Simulation summary

- TlSe-type thallium indium disulfide, +1.5% shear strain between [001] and [100]: r2SCAN E_strain 0.178 meV per atom, shear stress component 0.152 GPa
- GaAl2P3 (space group P3m1), -0.5% biaxial strain in the (11-20) plane: PBEsol (remark: doubtful) average electron effective mass 0.34 m_e
- HfTaNbN3 (space group P21/m), -0.8% uniaxial strain along [100]: PBEsol average volume per atom 10.8 A^3/atom
- IrSbTe (space group #29): PBEsol (remark: doubtful) reciprocal of the direction-averaged inverse hole effective mass 0.287 m_e
- ordered Cd0.5Zn0.5O (space group #156), on the lattice of HgZnO2: MACE-MPA-0 (machine-learned potential) frequency of the lowest Γ-point optical mode (negative values denote imaginary frequencies) 70.94 cm⁻¹
- ordered Hf0.5Zr0.5O2 (space group #115), +0.8% uniaxial strain along [110]: HSE06@PBE calculated smallest direct gap 6.339 eV
- Ba3ZrTi2O9 (space group Pmm2), -2% uniaxial strain along [001]: PBEsol E_strain 3.174 meV per atom, longitudinal stress in uniaxial tension (+) or compression (−) -3.670 GPa
- platinum disulfide (space group #164), -1% uniaxial strain along [11-20]: MACE-MPA-0+D3(BJ) (machine-learned potential) (remark: doubtful: it relaxed to a cell whose proportions differ from the given one's by over 8%) average volume per atom 18.3 A^3/atom [experimental value: unstrained PtS2 (P-3m1): volume = 18.26 Å³/atom (diffraction)]
- wurtzite gallium nitride, +3.6% biaxial strain in the (11-20) plane, other dimensions held: r2SCAN E_strain 39.42 meV per atom, average in-plane normal stress (+ tensile, − compressive) 14.64 GPa
- In4PAs3 (space group Amm2): PBEsol average volume per atom 27.5 A^3/atom
- HfSnS4 (space group #10), +3% biaxial strain in the (100) plane: SevenNet-l3i5+D3(BJ) (machine-learned potential) frequency of the lowest Γ-point optical mode (negative values denote imaginary frequencies) 63.91 cm⁻¹
- ordered Hf0.5Zr0.5N (space group #123): PBEsol θD from elastic constants 578.4 K
- GaInAsSb (space group P3m1): SevenNet-l3i5 (machine-learned potential) elastic stiffness coefficient c44 17.65 GPa
- iron(III) niobate (space group #65): PBEsol (remark: doubtful: the gap is so narrow that the bands may be inverted) reciprocal of the direction-averaged inverse hole effective mass 0.918 m_e
- cadmium fluoride, ultrathin sheet, +2% biaxial strain in its plane: PBE average nearest-neighbor distance 2.297 Å, thickness between the outermost atoms 1.897 Å, shortest Cd–neighbor distance in the first coordination shell 2.297 Å, longest Cd bond length in the first coordination shell 2.297 Å
- BiSbSe3, ultrathin sheet: PBE frequency of the lowest Γ-point optical mode (negative values denote imaginary frequencies) 45.21 cm⁻¹